{"formula": "ordered Mg1.5Hg0.5Au", "sg": "#123", "case": "lattice fixed to that of Mg3IrAu2", "xc": "DFT (LDA)", "density of states within about 0.2 eV of the Fermi level [states/eV per atom]": 0.256}
{"formula": "MoTaN", "sg": "#129", "xc": "LAK", "density of states within about 0.2 eV of the Fermi level [states/eV per atom]": 0.258}
{"formula": "NbCr2Se5S", "sg": "Cm", "xc": "TM", "density of states within about 0.2 eV of the Fermi level [states/eV per atom]": 0.369, "spin polarisation near the Fermi level [%]": 39.13, "largest spin moment on one atom [μB]": 2.644}
{"formula": "Ga2AgCuW4", "sg": "#6", "xc": "r²SCAN+SOC", "density of states within about 0.2 eV of the Fermi level [states/eV per atom]": 0.422}
{"formula": "SnY2", "sg": "#129", "xc": "DFT-HSE06", "density of states within about 0.2 eV of the Fermi level [states/eV per atom]": 0.378, "shear modulus (Hill average) [GPa]": 42.09, "Young's modulus (Hill average) [GPa]": 102.5, "elastic constant C11 [GPa]": 96.82, "elastic constant C12 [GPa]": 41.81, "elastic constant C13 [GPa]": 30.87}
{"formula": "Ti2TaSe6", "sg": "#12", "case": "(001) biaxial strain, ε = -3.6%", "xc": "optB86b-vdW", "density of states within about 0.2 eV of the Fermi level [states/eV per atom]": 0.444}
{"formula": "TaZrTiSe6", "sg": "#156", "xc": "DFT-r2SCAN", "density of states within about 0.2 eV of the Fermi level [states/eV per atom]": 0.364}
{"formula": "AlZn3Sr2", "sg": "#187", "case": "(11-20) biaxial strain, ε = -1%", "xc": "WC", "density of states within about 0.2 eV of the Fermi level [states/eV per atom]": 0.646}
{"formula": "SnAl2BaO6", "sg": "#123", "xc": "DFT (LDA)", "density of states within about 0.2 eV of the Fermi level [states/eV per atom]": 0.234}
{"formula": "Ni2In", "sg": "Cmcm", "xc": "DFT-r2SCAN", "density of states within about 0.2 eV of the Fermi level [states/eV per atom]": 0.688, "energy relative to the P63/mmc structure [meV/atom]": -19.30}
{"formula": "Co3Ca2P", "sg": "#166", "xc": "DFT-HSE06", "density of states within about 0.2 eV of the Fermi level [states/eV per atom]": 0.265, "spin polarisation near the Fermi level [%]": -16.65, "largest spin moment on one atom [μB]": 1.267}
{"formula": "PdIrLaSb2", "sg": "#129", "case": "uniaxial [001] strain of -3%", "xc": "DFT-PBEsol", "density of states within about 0.2 eV of the Fermi level [states/eV per atom]": 0.430, "energy relative to the unstrained cell [meV/atom]": 5.833, "uniaxial stress, positive in tension [GPa]": -2.414}
{"formula": "ordered AuCd0.5Zn0.5", "sg": "#123", "case": "input structure: Cmmm, No. 65", "xc": "SCAN", "density of states within about 0.2 eV of the Fermi level [states/eV per atom]": 0.223}
{"formula": "Sc2Ti2CrAl3", "sg": "I-4m2", "xc": "DFT-r2SCAN", "density of states within about 0.2 eV of the Fermi level [states/eV per atom]": 0.523}
{"formula": "GaNi2Pt", "sg": "#119", "case": "10 GPa", "xc": "MS2", "density of states within about 0.2 eV of the Fermi level [states/eV per atom]": 1.245, "mean Fermi velocity [10⁵ m/s]": 2.271}
{"formula": "Cu8SnGe", "sg": "P422", "case": "+0.5% uniaxial strain along [110]", "xc": "DFT-PBEsol", "density of states within about 0.2 eV of the Fermi level [states/eV per atom]": 0.271, "energy relative to the unstrained cell [meV/atom]": 0.091, "uniaxial stress, positive in tension [GPa]": 0.551}
{"formula": "MnFeO3", "sg": "#11", "xc": "DFT-PBEsol", "density of states within about 0.2 eV of the Fermi level [states/eV per atom]": 0.380, "spin polarisation near the Fermi level [%]": -96.56, "largest spin moment on one atom [μB]": 3.620}
{"formula": "Ta2C3", "sg": "Cmcm", "xc": "r²SCAN-L", "density of states within about 0.2 eV of the Fermi level [states/eV per atom]": 0.308}
{"formula": "Mn3Ge", "sg": "#194", "case": "12 GPa", "xc": "SOGGA", "density of states within about 0.2 eV of the Fermi level [states/eV per atom]": 1.309, "spin polarisation near the Fermi level [%]": 53.80, "largest spin moment on one atom [μB]": 1.328, "experimental value": "Mn3Ge (P63/mmc): ordered moment = 2.5 μB (for Mn, roughly, at 100 K, by neutron diffraction, on a powder)"}
{"formula": "Sn4Ag2Au", "sg": "#12", "case": "(001) biaxial strain, ε = +1.5%", "xc": "GAM", "density of states within about 0.2 eV of the Fermi level [states/eV per atom]": 0.410}
{"formula": "Fe2B", "sg": "I4/mcm", "case": "-1.2% biaxial strain in the (001) plane", "xc": "TM", "density of states within about 0.2 eV of the Fermi level [states/eV per atom]": 0.670, "spin polarisation near the Fermi level [%]": -18.33, "largest spin moment on one atom [μB]": 1.870, "experimental value": "unstrained Fe2B (tetragonal CuAl2-type, I4/mcm): ordered moment = 1.9 μB (for Fe)"}
{"formula": "Pt3Mg2Si", "sg": "#166", "xc": "MS-PBEl", "density of states within about 0.2 eV of the Fermi level [states/eV per atom]": 0.239}
{"formula": "Mo5Ta3", "sg": "#44", "case": "(100) biaxial strain, ε = +1%", "xc": "DFT-PBEsol", "density of states within about 0.2 eV of the Fermi level [states/eV per atom]": 0.501, "energy relative to the unstrained cell [meV/atom]": 4.795, "mean in-plane stress, positive in tension [GPa]": 4.899}
{"formula": "AlY4Sb5", "sg": "#87", "xc": "DFT-r2SCAN", "density of states within about 0.2 eV of the Fermi level [states/eV per atom]": 0.264}
{"formula": "Cu2SiSe4", "sg": "#121", "case": "(110) biaxial strain, ε = +2.4%", "xc": "DFT-r2SCAN", "density of states within about 0.2 eV of the Fermi level [states/eV per atom]": 0.805, "energy relative to the unstrained cell [meV/atom]": 4.973, "mean in-plane stress, positive in tension [GPa]": 1.584}
{"formula": "KCd2Hg2As3", "sg": "R-3m", "xc": "DFT-r2SCAN", "density of states within about 0.2 eV of the Fermi level [states/eV per atom]": 0.041}
{"formula": "RhOsLa2Si4", "sg": "#38", "xc": "OFR2", "density of states within about 0.2 eV of the Fermi level [states/eV per atom]": 0.435}
{"formula": "WAs4", "sg": "#15", "xc": "DFT-r2SCAN", "density of states within about 0.2 eV of the Fermi level [states/eV per atom]": 0.193}
{"formula": "Ni2CoNb3Si3", "sg": "#156", "xc": "DFT (LDA)", "remark": "doubtful: the average over energy may be far from the value at the Fermi level itself, and can even change the other way", "density of states within about 0.2 eV of the Fermi level [states/eV per atom]": 0.513}
{"formula": "Al4IrNiLu2", "sg": "#38", "case": "+3% equibiaxial strain in (010), other strain components zero", "xc": "MS-PBEl", "density of states within about 0.2 eV of the Fermi level [states/eV per atom]": 0.494}
{"formula": "Nb2PdS6", "sg": "#12", "case": "(010) biaxial strain, ε = +1.2%", "xc": "vdW-DF2", "density of states within about 0.2 eV of the Fermi level [states/eV per atom]": 0.158, "energy relative to the unstrained cell [meV/atom]": 1.899, "mean in-plane stress, positive in tension [GPa]": 1.096}
{"formula": "CuRuMoW", "sg": "#25", "xc": "DFT (LDA)", "density of states within about 0.2 eV of the Fermi level [states/eV per atom]": 0.757, "mean Fermi velocity [10⁵ m/s]": 3.925}